First-principles data

* Ba2ScNbO6 in P4/mmm, -3% biaxial strain in the (001) plane: DFT-PBEsol E$_{strained}$ − E$_{unstrained}$ 30.94 meV per atom, average in-plane stress (tensile positive) -12.50 GPa
* wurtzite CdS in P6$_3$mc, hexagonal, +2.25% shear strain between [11-20] and [0001]: DFT-PBE (remark: without LO-TO splitting) highest optical phonon frequency at Γ 281 cm^-1; vs lab value: CdS (F-43m): highest zone-centre phonon = 246 cm⁻¹ (film, 4.1 nm, 100 K, in situ resonant Raman)
* FeNiPdRh in Pmmm, orthorhombic: PET-OMat-S (machine-learned potential) volume per atom 13.2 Å³/atom
* HfZr2TiSi4 in Pm: MACE-MPA-0 (machine-learned potential) minimum optical phonon frequency ω$_{min}$ at the Γ point (imaginary modes negative) 111.7 cm^-1
* Cl$_2$Mg, 2D form: DFT-PBE E$_{vac}$ − E$_{CBM}$ 2.31 eV
* BiSBr, sheet: DFT-r2SCAN (remark: doubtful: the k-points may have missed a band edge, or a crossing of bands) ionization energy 7.04 eV
* PbF2 in Fm-3m: DFT-PBE (remark: doubtful; without LO-TO splitting) highest optical phonon frequency at Γ 232 cm^-1; vs lab value: highest zone-centre phonon = 257 cm⁻¹ (300 K, Raman scattering)
* GeSiZr in F222, orthorhombic: DFT-r2SCAN N(E) within ~0.2 eV of E$_F$ 0.320 states/eV per atom
* CaLi$_2$Si in Pm$\bar{3}$m, cubic: TPSS (remark: doubtful: it includes the strain energy of another functional's geometry) E$_{form}$ -0.08 eV per atom
* ordered TiSi$_{0.5}$Ge$_{0.5}$O$_4$ in Immm, orthorhombic, +1.5% biaxial strain in the (001) plane: PET-MAD-S 1.6 (machine-learned potential) volume per atom 9.7 Å³/atom
* AlBr$_4$Li in P$\bar{4}$m2, tetragonal: r2SCAN+rVV10 electron band mass 0.30 m₀
* AlLaLu$_2$O$_6$ in Pmn2$_1$, orthorhombic: DFT-PBEsol volume per atom 13.1 Å³/atom
* CoFe in Cmmm, orthorhombic: DFT-r2SCAN net spin moment 2.31 μ_B/atom; vs lab value: Fe0.5Co0.5 (Pm-3m): saturation moment per atom = 2.42 μB (magnetization)
* ordered In$_{0.5}$Al$_{0.5}$As$_{0.5}$Sb$_{0.5}$ in Pmm2, orthorhombic, +1% biaxial strain in the (001) plane: DFT-PBE volume per atom 29.8 Å³/atom
* BiTe$_2$Tl in R$\bar{3}$m, rhombohedral: DFT-PBEsol computed band gap 0.32 eV
* BiO$_6$Pb$_2$Ta in Amm2, orthorhombic: SevenNet-0 (machine-learned potential) volume per atom 17.7 Å³/atom
* MoS$_6$TaW in P3m1, trigonal: DFT-r2SCAN N(E) within ~0.2 eV of E$_F$ 0.254 states/eV per atom
* ordered CdS$_{0.75}$Se$_{0.25}$ in Pm, monoclinic: DFT-PBEsol electron band mass 0.10 m₀
* Pt2RhCu9 in P4/mmm: PW91 E$_{form}$ -0.07 eV per atom
* GaLiS$_2$ in P2$_1$, monoclinic: HSE06@PBE computed band gap 3.53 eV; vs lab value: GaLiS2 (orthorhombic Pna21): band gap = 4.15 eV (single crystal, optical absorption)
* O$_3$Sn$_2$Zn in P4mm, tetragonal: rev-vdW-DF2 computed lowest direct bandgap 1.558 eV
* AsMgNa in P4/nmm, tetragonal, -0.5% uniaxial strain along [100]: PET-OMat-S+D3(BJ) (machine-learned potential) E$_{strained}$ − E$_{unstrained}$ 0.131 meV per atom, uniaxial stress (tension positive) -0.379 GPa
* NaCl-type IK: GLLB-SC computed lowest direct bandgap 7.312 eV; vs lab value: band gap = 6.3 eV (rocksalt, 80 K, direct, Γ15(3/2)-Γ1 interband threshold, optical absorption)
* GeNbSiZr in Pmm2, orthorhombic: DFT (LDA) E$_{form}$ -0.50 eV per atom
* SnSi5C6 in P3m1, -2% uniaxial strain along [1-100]: DFT-PBEsol volume per atom 11.1 Å³/atom
* ordered NiGe$_{0.5}$Si$_{0.5}$ in P2$_1$/m, monoclinic, +1% biaxial strain in the (001) plane: optB88-vdW N(E) within ~0.2 eV of E$_F$ 0.261 states/eV per atom
* ordered Cd$_{0.25}$Zn$_{0.75}$S$_{0.25}$Te$_{0.75}$ in Pmm2, orthorhombic: DFT-PBE E$_{form}$ -0.49 eV per atom
* NSTa in P2$_1$/c, monoclinic: SevenNet-0 (machine-learned potential) minimum optical phonon frequency ω$_{min}$ at the Γ point (imaginary modes negative) 70.23 cm^-1
* BaO$_3$Ti in Amm2, orthorhombic, -1.5% biaxial strain in the (010) plane: GLLB-SC hole effective mass (harmonic mean over directions) 1.430 m₀
* AgO$_2$Sc in P3m1, trigonal: DFT-r2SCAN computed lowest direct bandgap 1.080 eV
* O$_6$SbSr$_2$Y in I4/m, tetragonal: MACE-MPA-0 (machine-learned potential) (remark: without LO-TO splitting) highest optical phonon frequency at Γ 730 cm^-1
* Bi$_2$Te$_3$, 2D form: HSE06@PBE E$_{vac}$ − E$_{CBM}$ 4.31 eV